Calculated properties

DFT-PBEsol gives ordered Ge<sub>0.5</sub>Si<sub>0.5</sub>O<sub>2</sub> [C2] an electron band mass of 0.59 m_e.
HSE06@PBE gives ordered AlP<sub>0.5</sub>As<sub>0.5</sub> [R3m] (+2.4% equibiaxial strain in (0001), other strain components zero) a computed E<sub>g</sub> (direct) of 2.634 eV.
HSE06@PBE predicts that ordered Cd<sub>0.875</sub>Zn<sub>0.125</sub>S [P3m1] (same cell size and shape as Cd<sub>7</sub>ZnSe<sub>8</sub>) has a computed bandgap energy of 1.77 eV.
MACE-MPA-0 (machine-learned potential) predicts that MgZrO<sub>3</sub> [I4/mcm] has a formation enthalpy of -2.83 eV per atom.
GFN1-xTB (tight binding) predicts that SnSi<sub>5</sub>Ge<sub>6</sub> [Cm] (uniaxially strained by -1.2% along [100]) has a cell volume per atom of 23.7 Å³ per atom.
PET-OMAD-S (machine-learned potential) gives BaPbZr<sub>2</sub>O<sub>6</sub> [P4/mmm] (uniaxially strained by -4.5% along [110]) a ΔE vs. the undeformed cell of 19.17 meV per atom and a tension-positive uniaxial stress of -9.541 GPa.
SevenNet-0 (machine-learned potential) predicts that ordered WGe<sub>0.5</sub>Si<sub>1.5</sub> [Cmmm] (remark: without LO-TO splitting) has a highest-frequency Γ mode without LO–TO splitting of 347 cm⁻¹.
DFT-PBE predicts that Sr₃TiMoO₇ [I4mm] ((100)-plane biaxial strain: +3%, cell clamped out of plane) has a mean distance to the closest neighbouring atom of 2.173 angstrom, a min. O–1NN distance of 1.969 angstrom and a distance from oxygen to the furthest atom in its first coordination sphere of 2.124 angstrom.
DFT-PBEsol predicts that B2 MgAg has a near-Fermi-level density of states (DOS, window half-width ≈ 0.4 eV) of 0.283 states/eV per atom.
HSE06@PBE gives SnSi4C5 [Imm2] a computed E<sub>g</sub> (direct) of 1.845 eV.
PBE+D3(BJ) predicts that CuC<sub>2</sub>N<sub>2</sub>S<sub>2</sub> [P-1] has a cell volume per atom of 16.7 Å³ per atom. Experimentally, CuC2N2S2 (P-1) has a volume of 17.25 Å³/atom (300 K, diffraction).
DFT-PBE gives ordered Ga<sub>1.5</sub>Al<sub>0.5</sub>O<sub>3</sub> [R3] (ε<sub>biax</sub> = +1.6% in the (0001) plane) a harmonic mean of the directional hole effective masses of 1.687 m_e.
DFT-PBE gives frohbergite (FeTe<sub>2</sub>) (uniaxial [010] strain of +2%, laterally clamped) a lowest Γ-point phonon frequency excluding acoustic modes (imaginary reported as negative) of 108.8 cm⁻¹.
r2SCAN+D3(BJ) predicts that NaSr<sub>2</sub>LaTi<sub>4</sub>O<sub>12</sub> [P-42m] (ε<sub>biax</sub> = -1.6% in the (001) plane) has a computed E<sub>g</sub> (direct) of 2.363 eV.
DFT-PBE gives PbSnSeTe [P4/mmm] (uniaxially strained by +1.5% along [100]) a computed bandgap energy of 0.00 eV.
DFT-r2SCAN gives Ni3Sn2Bi2 [C2/m] a near-Fermi-level density of states (DOS, window half-width ≈ 0.2 eV) of 0.430 states/eV per atom.
DFT-PBEsol predicts that InGaO3 [R32] (+1% biaxial strain in the (0001) plane, other dimensions held) has a ΔE vs. the undeformed cell of 3.023 meV per atom and a half-trace of the in-plane stress tensor (compression negative) of 4.677 GPa.
DFT-PBEsol predicts that MnFe<sub>2</sub> [C2/m] has a min. Mn–1NN distance of 2.441 angstrom and a distance from manganese to the furthest atom in its first coordination sphere of 2.457 angstrom.
PBEsol+D3 gives In3P2As [Imm2] a lowest Γ-point phonon frequency excluding acoustic modes (imaginary reported as negative) of 53.46 cm⁻¹.
LAK predicts that Al<sub>3</sub>N<sub>2</sub>P [P3m1] has a near-Fermi-level density of states (DOS, window half-width ≈ 0.4 eV) of 0.041 states/eV per atom.
DFT (LDA) gives Ca2SnPBr3 [P4/mmm] (+1.5% uniaxial strain along [100]) a near-Fermi-level density of states (DOS, window half-width ≈ 0.2 eV) of 0.132 states/eV per atom.
PW91 gives VPtSi [P-62m] (remark: not the ground state) a net magnetic moment μ of 0.38 μB/atom.
DFT-PBE predicts that VN [P6<sub>3</sub>/mmc] has a cell volume per atom of 8.6 Å³ per atom. In the lab, VN (Fm-3m) shows a volume of 8.79 Å³/atom (diffraction).
SCAN gives HgCdSeTe [I-4m2] (remark: doubtful: it includes the strain energy of another functional's geometry) an energy per atom referenced to the Pmm2 atomic arrangement of -2.201 meV per atom.
DFT-r2SCAN gives Re₂Se₃Te [P3m1] a near-Fermi-level density of states (DOS, window half-width ≈ 0.2 eV) of 0.631 states/eV per atom, a spin polarisation in the vicinity of the Fermi level of 32.86 % and a highest spin moment of any atom of 0.895 μB.
rev-vdW-DF2 predicts that kochkarite (PbBi<sub>4</sub>Te<sub>7</sub>) (at p = 4 GPa) has a lattice parameter along the a axis of 4.339 angstrom, a c of 23.37 angstrom, a mass density of 8.437 g cm⁻³, a mean distance to the closest neighbouring atom of 3.084 angstrom and an average of the 6 shortest interatomic distances from the Pb site of 3.155 angstrom. Experiment gives PbBi4Te7 (P-3m1) at ambient pressure a = 4.42 Å (powder X-ray diffraction). Experiment gives PbBi4Te7 (trigonal, P-3m1) at ambient pressure a density of 7.91 g/cm³ (X-ray density).
HSE06@PBE predicts that SnGe<sub>3</sub>Si<sub>2</sub>N<sub>8</sub> [Pm] (uniaxially strained by -0.8% along [010]) has a computed bandgap energy of 3.61 eV.
DFT-r2SCAN predicts that Fe<sub>3</sub>Co<sub>2</sub>Ni [P4/mmm] has a highest spin moment of any atom of 2.980 μB.
DFT-PBEsol predicts that Co<sub>2</sub>ZrPt<sub>2</sub> [I4/mmm] has a computed bandgap energy of 0.00 eV.
DFT-PBEsol gives GeZr2NbO8 [P-4m2] a formation enthalpy of -2.73 eV per atom.
DFT-PBEsol gives a two-dimensional (2D) nanosheet of Ge<sub>2</sub>WCrTe<sub>6</sub> (biaxial strain ε<sub>∥</sub> = +2.4%) (remark: doubtful) a net magnetic moment μ of 0.52 μB/atom.
PET-MAD-S 1.6+D3(BJ) (machine-learned potential) predicts that AlBNP [P-6m2] (uniaxially strained by -3% along [11-20]) has a cell volume per atom of 14.0 Å³ per atom.